Simulation summary

Task: estimate the PET-MAD-S 1.6 (machine-learned potential) result for Mg3AuZn2 [P4/mmm].
Answer: incompressibility 62 GPa

Task: estimate the rVV10 result for In3Ga2As4Sb [R3m] (+2% biaxial strain in the (0001) plane).
Answer: atomic volume 30 A^3/atom

Q: What does SevenNet-l3i5 (machine-learned potential) give for Mg2GaBiO6 [R3]?
A: The incompressibility is 143 GPa.

Task: estimate the r2SCAN result for Ta10CoCu [C2/m].
Answer: atomic volume 17 A^3/atom

Q: What does HSE06 give for SnSe2 [R-3m] (on the lattice of ZrSe2)?
A: The theoretical band gap is 0.9 eV.
In experiments on unstrained SnSe2 (phase not stated), the band gap is 1.0 eV (indirect, bulk).

Q: What does r2SCAN give for Ra4SbP3H4 [R3m]?
A: The E_f is -0.8 eV atom⁻¹.

Q: What does r2SCAN give for Mg3Mn3Se4Te2 [P3m1] (remark: not the ground state)?
A: The atomic volume is 28 A^3/atom.

Q: What does PBEsol give for Cu2ZnGeSeSTe2 [Cm] (remark: without LO-TO splitting)?
A: The highest Γ-point phonon frequency is 300 cm-1.

Task: estimate the LDA result for CaAu5 [F-43m] (remark: doubtful: it includes the strain energy of another functional's geometry).
Answer: E_f -0.4 eV atom⁻¹

Task: estimate the PBEsol result for YScCSe [P-3m1].
Answer: incompressibility 113 GPa

Q: What does r2SCAN give for geikielite (MgTiO3) [R-3] (under biaxial strain of +3% in the (11-20) plane, other dimensions fixed)?
A: The static dielectric constant κ is 21.
Experiment gives unstrained MgTiO3 (R-3) a static permittivity of 18.2 (microwave dielectric measurement).

Q: What does HSE06+D3(BJ) give for Ga4Sn3GeSe4 [Cm] (remark: doubtful: it includes the strain energy of another functional's geometry)?
A: The GaGeSe–GaSnSe mixing energy (R-3m endmembers as reference) is 4.262 meV per atom.

Q: What does HSE06 give for ordered AuGa0.25Al0.75 [P4/mmm]?
A: The theoretical band gap is 0.0 eV.

Q: What does RS-DDH give for As2SO6 [C2/c]?
A: The theoretical band gap is 6.4 eV.

Q: What does mTASK give for hexagonal InGaO3 [P63/mmc]?
A: The theoretical band gap is 3.3 eV.
Experiment gives InGaO3 (β-Ga2O3 type, C2/m) a band gap of 3.3 eV (approximate).

Q: What does PBEsol give for YTlGeCl6 [P312]?
A: The lowest zone-center optical phonon frequency (negative if imaginary) is 27.09 cm-1, the average high-frequency dielectric constant is 3.681, the direction-averaged n(0) is 1.919 and the birefringence (ne − no) is -0.104.

Q: What does PBEsol give for Ta4Zr3TiSi4 [C2/m]?
A: The incompressibility is 169 GPa.

Q: What does PBEsol give for NaLi2P [Fm-3m]?
A: The theoretical lowest direct bandgap is 2.359 eV.

Task: estimate the r2SCAN result for ScTlGeCl6 [P312].
Answer: hole effective mass (harmonic mean over directions) 2.781 m₀

Q: What does LAK give for TaMoW6 [P4/mmm] (remark: doubtful: the k-mesh, or the interpolation on it, may be too coarse)?
A: The density of electronic states g(E) within roughly 0.2 eV on either side of the Fermi level is 0.321 states/eV per atom.

Q: What does BEEF-vdW give for AlB2 [P6/mmm]?
A: The density of electronic states g(E) within roughly 0.4 eV on either side of the Fermi level is 0.125 states/eV per atom.

Task: estimate the AM05 result for Sr2ZnO2Cl2 [C2/m].
Answer: E_f -2.5 eV atom⁻¹

Q: What does PET-MAD-S 1.6 (machine-learned potential) give for Zn2HfO4 [Pbam]?
A: The lowest zone-center optical phonon frequency (negative if imaginary) is 44.92 cm-1, the lattice thermal conductivity (κxx + κyy + κzz)/3 at 300 K is 7.423 W/(m K) and the lattice thermal conductivity (κxx + κyy + κzz)/3 at 300 K with one isotope per element is 7.504 W/(m K).

Q: What does MS1 give for Zr4Ti4Si3Ge [I4mm]?
A: The density of electronic states g(E) within roughly 0.4 eV on either side of the Fermi level is 0.789 states/eV per atom.

Task: estimate the WC result for InAsO4 [Cmcm].
Answer: shear modulus (VRH average) 34.88 GPa, Hill-averaged Young's modulus 88.93 GPa, Hill-averaged Poisson ratio 0.275, polycrystalline longitudinal sound velocity 4.587 km s⁻¹ and polycrystalline transverse sound velocity 2.556 km s⁻¹

Task: estimate the optB88-vdW result for In2Ga3As2Sb3 [R3m].
Answer: theoretical band gap 0.0 eV

Q: What does r2SCAN+SOC give for Cu2ZnSnSe3Te [Cm] (-1.2% (001) biaxial strain)?
A: The density of electronic states g(E) within roughly 0.2 eV on either side of the Fermi level is 0.035 states/eV per atom.

Task: estimate the GLLB-SC result for ordered Cs0.5Rb0.5Te [Pmc21] (-2% (001) biaxial strain).
Answer: theoretical lowest direct bandgap 2.023 eV

Q: What does HSE06+D3(BJ) give for RuSe2 [C2/m] (shear strain of +3.6% between the [001] and [010] directions)?
A: The total energy per atom referenced to zero strain is 6.340 meV per atom and the τ is 2.991 GPa.

Q: What does r2SCAN give for La2NiZn [Amm2] (at 4.5 GPa)?
A: The theoretical band gap is 0.0 eV.

Task: estimate the r2SCAN result for SbNO [P32].
Answer: atomic volume 17 A^3/atom

Q: What does HSE06 give for ordered TaW0.5Mo0.5 [P4/mmm]?
A: The atomic volume is 17 A^3/atom.